According to SevenNet-l3i5 (machine-learned potential), hafnium zirconium oxide (HfZr₃O₈) (Pmm2) has a mean atomic volume of 11.6 Å³/atom.
At the DFT (LDA) level, GeC (R-3m) (at 4.5 GPa) shows a mean atomic volume of 13.6 Å³/atom.
According to DFT-PBE, KAuSeO6 (P312) has a mean atomic volume of 15.4 Å³/atom.
At the SevenNet-0 (machine-learned potential) level, barium hafnium zirconium oxide (Ba₃HfZr₂O₉) (P4/mmm) shows a mean atomic volume of 15.2 Å³/atom.
According to DFT-PBE, tantalum titanium silicide (TaTiSi₂) (Cmmm) (-2% isotropic strain within the (001) plane) has a mean atomic volume of 15.1 Å³/atom.
According to DFT (LDA), zirconium indium sulfide (Zr₂InS₃) (P-3m1) has a mean atomic volume of 20.2 Å³/atom.
As measured, CdS (F-43m) has a volume of 24.81 Å³/atom (diffraction). At the PET-OMat-S (machine-learned potential) level, CdS (cadmium sulfide) (R3m) (initial symmetry R3m, configuration 2) shows a mean atomic volume of 26.2 Å³/atom.
According to PET-MAD-S 1.6 (machine-learned potential), LuAlO₃ (LuAP) (R3c) (+0.8% isotropic strain within the (0001) plane) has a mean atomic volume of 10.1 Å³/atom.
According to PBE+D3(BJ), AsSb₃Se₃Te₃ (Cm) has a mean atomic volume of 28.4 Å³/atom.
Experiment gives Bi (R-3m) a volume of 35.38 Å³/atom (diffraction). According to SevenNet-l3i5 (machine-learned potential), bismuth-V has a mean atomic volume of 31.6 Å³/atom.
At the DFT (LDA) level, In2GaAlAs4 (R3m) (-0.75% uniaxial strain along [0001]) shows a mean atomic volume of 24.8 Å³/atom.
According to DFT-PBEsol, intermetallic MnPd₂Li (Fm-3m) has a mean atomic volume of 13.6 Å³/atom.